Computed values

When the (100) Hg5Se4Te surface (I-4m2, no. 119) (t_film = 6.6 Å) is calculated with HSE06, the calculated band gap is 1.3 eV. When Mg6S4TeSe (P3, no. 143) is calculated with HSE06@PBE, the calculated band gap is 3.6 eV. We ran HSE06@PBE on NaTaO3 (R-3c) and found that its calculated band gap is 4.6 eV. Experimentally, NaTaO3 (orthorhombic, Pnma) has a band gap of 4.1 eV (direct). We ran PBE0@PBE on the (001) scheelite-type SrMoO4 surface (t_film = 12.2 Å) and found that its calculated band gap is 6.2 eV. When a 2D sheet of CdCl2 (R-3m, no. 166) (number of layers: 1) is calculated with HSE06@PBE, the calculated band gap is 5.2 eV. Measurements on bulk CdCl2 (R-3m) find a band gap of 6.4 eV (single crystal, near-normal-incidence reflectance). We ran LDA on a film, in (110) orientation, of HgS (≈12 Å thick, S → Te substitution at the outermost S sites) and found that its calculated band gap is 0.0 eV. When the (11-20) wurtzite BeSe surface (t_film = 11.0 Å) is calculated with HSE03, the calculated band gap is 3.8 eV. In the lab, bulk BeSe (F-43m) shows a band gap of 4.2 eV. When SrHfTa2O8 (Cm, no. 8) is calculated with HSE06@PBE, the calculated band gap is 5.1 eV. We ran HSE06@PBE on the (110) zinc-blende InP surface (F-43m, no. 216) (t_film = 16.9 Å) and found that its calculated band gap is 1.5 eV. Experimentally, bulk InP (cubic (-43m), F-43m) has a band gap of 1.35 eV. When the (010) CrF2 surface (P21/c, no. 14) (t_film = 11.6 Å) is calculated with HSE06, the calculated band gap is 1.6 eV. When CuPd5P2As2 (Fmm2, no. 42) is calculated with PBE, the calculated band gap is 0.0 eV. When 4H-SnSe2 is calculated with LDA (remark: doubtful: the gap is so narrow that the bands may be crossed or inverted), the calculated band gap is 0.0 eV. Measurements on SnSe2 (trigonal, P-3m1) find a band gap of 0.97 eV. When AlBN2 (R3m, no. 160) is calculated with HSE06@PBE, the calculated band gap is 4.5 eV. We ran PBEsol on the (100) Ru3Ir surface (Imm2, no. 44) (t_film = 6.7 Å) and found that its calculated band gap is 0.0 eV. We ran rev-vdW-DF2 on the (11-20) Hg2Zn3S5 surface (R3m, no. 160) (t_film = 3.9 Å) and found that its calculated band gap is 2.0 eV. We ran HSEsol on the (001) surface of B-Ta2O5 (C2/c) (10.7 Å film) and found that its calculated band gap is 4.3 eV. As measured, bulk Ta2O5 (Amm2) has a band gap of 4.0 eV (powder, diffuse reflectance). When the (11-20) HgZnTe2 surface (R3m, no. 160) (t_film = 4.4 Å) is calculated with r2SCAN+D4, the calculated band gap is 1.9 eV. We ran PBEsol on TiNbRu4Al2 (P4/mmm, no. 123) and found that its calculated band gap is 0.0 eV. When the (100) GeSiO4 surface (Pmn21, no. 31) (t_film = 8.3 Å) is calculated with PBE, the calculated band gap is 1.2 eV. We ran GLLB-SC on the (110) SnS surface (Pnma, no. 62) (t_film = 5.6 Å) and found that its calculated band gap is 1.6 eV. Experimentally, bulk SnS (orthorhombic, Pnma) has a band gap of 1.08 eV (single crystal, 300 K, indirect, optical absorption). When a 2D sheet of CdSbSe3 (C2/m, no. 12) (layer count 2) is calculated with PBE+D3(BJ) (remark: doubtful: the cells may differ in a second way, such as a distortion that only some of them made, so their differences needn't come from the stated change), the calculated band gap is 0.3 eV. We ran HSE06 on the (10-10) wurtzite InN surface (P63mc, no. 186) (t_film = 9.2 Å) and found that its calculated band gap is 1.0 eV. In the lab, bulk InN (P63mc) shows a band gap of 0.7 eV (approximate). When a 2D sheet of HfSn2S5Se (Cm, no. 8) (layer count 2) is calculated with PBE+D3(BJ), the calculated band gap is 0.5 eV. When SnSSe (I41md) is calculated with HSE06, the calculated band gap is 1.3 eV. When SnSSe (alloy, P-3m1) is measured, the band gap is 1.59 eV (nanostructure, diffuse reflectance). When Mg2PCl (P-6m2) is calculated with LDA, the calculated band gap is 0.7 eV. We ran PBE0@PBE on the (010) surface of LiGaS2 (Pna21) (3.9 Å film) and found that its calculated band gap is 5.0 eV. When LiGaS2 (Pna21) is measured, the optical gap is 4.02 eV (at 80 K, from a Tauc plot of absorption, on a single crystal). When a 2D sheet of Pd2TeSeS2 is calculated with PBE, the calculated band gap is 1.2 eV. We ran PBE on the (111) cubic PbF2 surface (t_film = 6.8 Å) and found that its calculated band gap is 4.5 eV. In experiments on bulk PbF2 (CaF2 type, Fm-3m), the band gap is 5.0 eV (approximate). We ran HSE06@PBE on LaLuO3 (P3m1, no. 156) and found that its calculated band gap is 6.0 eV. Experimentally, LaLuO3 (perovskite, Pnma) has an optical gap of 5.6 eV. We ran PBE on the (11-20) CdZn4S3Te2 surface (R3m, no. 160) (t_film = 6.2 Å) and found that its calculated band gap is 1.9 eV. When Cs2PbSnCl6 (P4/mmm, no. 123) is calculated with LDA, the calculated band gap is 1.0 eV. When the (11-20) MgZnSSe surface (P3m1, no. 156) (t_film = 10.1 Å) is calculated with HSE06@PBE, the calculated band gap is 3.4 eV.